Calculated properties

PbMg₂SeTe₂ (No. 44) by DFT (r2SCAN) -> electron effective mass m* 0.57 m0
Hf₂ZrC₃ (No. 139) by rSCAN (remark: doubtful: it includes the strain energy of another functional's geometry) -> formation energy -1.1 eV/atom
Ga₂Al₂B₃As₇ (No. 119), +1.2% strain applied along the [100] axis by DFT (PBEsol) -> theoretical minimum direct band gap 0.468 eV
HfGeO₄ (No. 115) by DFT-LDA (remark: doubtful) -> direction-averaged hole mass m_h (harmonic mean) 1.628 m0
Mg5ZnO6 (P4/mmm) by DFT (r2SCAN) -> c33 301.6 GPa, c44 143.6 GPa
BaSr₂Ti₃O₉ (No. 164), (0001) biaxial strain, ε = -0.5% by mBJ -> electron effective mass m* 0.77 m0
WMoS₂Te₂ (No. 6) by PBE+D3(BJ) -> volume per atom 21 A^3/atom
cubic NiO, at 15 GPa by MACE-MPA-0 (machine-learned potential) (remark: without LO-TO splitting) -> top zone-centre optical mode 343 cm⁻¹ [experiment: NiO (Fm-3m): highest zone-centre phonon = 399 cm⁻¹ (at room temperature, by infrared reflectivity, on a single crystal)]
SnGe2SiO8 (C2/m) by rigid-ion Morse (force field) -> volume per atom 10 A^3/atom
Sr₂SnHfO₆ (No. 123), at 8 GPa by DFT (r2SCAN) -> volume per atom 13 A^3/atom
ZnCo2Ge (Fm-3m), on the lattice of FeCo2Ge by WC -> N(E) within ~0.2 eV of E_F 0.655 states/eV per atom, average Fermi velocity 2.584 10⁵ m/s, largest single-site spin moment (m_max) 0.000 μB
Cd₃ZnSe₄ (No. 8) by DFT (PBEsol) -> direction-averaged hole mass m_h (harmonic mean) 0.174 m0
Sc₄InN₅ (No. 166), (0001) biaxial strain, ε = -0.8% by BLYP -> strain-induced change in total energy 2.147 meV/atom, avg. in-plane stress (+ = tension) -3.577 GPa
SnPtS2Se2, sheet by hybrid DFT (HSE06) (remark: doubtful: the k-points may have missed a band edge, or a crossing of bands) -> electron affinity (EA) 4.5 eV
Ta₃SbSe₁₀ (No. 99) by DFT (PBEsol) -> N(E) within ~0.4 eV of E_F 0.380 states/eV per atom
In₂TeO (No. 46) by DFT (PBE) -> electron effective mass m* 0.37 m0
K2TaNbO6 (P4/mmm), at 4 GPa by DFT (PBEsol) -> ΔV/V_0 -1.921 %
anhydrite (CaSO₄) (No. 63), (100) biaxial strain, ε = -0.5% by optB88-vdW -> electron effective mass m* 0.53 m0
B20 CoSi, (001) biaxial strain, ε = -3% by PW91 -> strain-induced change in total energy 26.11 meV/atom, avg. in-plane stress (+ = tension) -12.97 GPa
wurtzite AlN (No. 186), +1% strain applied along the [11-20] axis by DFT (r2SCAN) -> volume per atom 10 A^3/atom [experiment: unstrained AlN (P63mc): volume = 10.43 Å³/atom (diffraction)]
Ge₃Si (No. 156), (0001) biaxial strain, ε = -0.75% by GFN1-xTB (tight binding) (remark: without LO-TO splitting) -> top zone-centre optical mode 333 cm⁻¹
ScInGa₂O₆ (No. 146), (0001) biaxial strain, ε = +1.5% by DFT (PBE) -> electron effective mass m* 0.29 m0
LiCu₂ (No. 164) by PET-OMAD-S (machine-learned potential) -> formation energy 0.0 eV/atom
1T-TiSe2 (P-3m1) by DFT-LDA -> volume per atom 20 A^3/atom [experiment: volume = 21.60 Å³/atom (diffraction)]